First-principles data

DFT (LDA) run on Y2TaNbO8 (P2), at 8 GPa finished: theoretical direct gap Eg,dir = 3.717 eV
DFT-PBE run on TaNi2 (I4/mmm) finished: average volume per atom = 13.3 Å^3/atom; vs measured: volume = 13.11 Å³/atom (diffraction)
DFT-PBE run on MnCoNi2 (Pmmm), -4.5% uniaxial strain along [001], other dimensions held finished: magnetic moment per atom = 0.00 μB per atom
DFT (LDA) run on Sn3MoSe8 (Pmm2) finished: theoretical E_gap = 0.00 eV
PET-MAD-S 1.6 (machine-learned potential) run on Ta2MoCN2 (Amm2) finished: bulk elastic modulus = 294 GPa
DFT-PBE run on Ge2ZrSiN4 (I-4) finished: average volume per atom = 14.6 Å^3/atom
PBE+rVV10L run on TaMoSe4, sheet, -2.4% biaxial strain in its plane finished: DOS within ~0.2 eV of EF = 0.657 states/eV per atom
GW (G0W0 from PBE) run on BaAl2HfO6 (R32), at 12 gigapascals finished: theoretical E_gap = 4.81 eV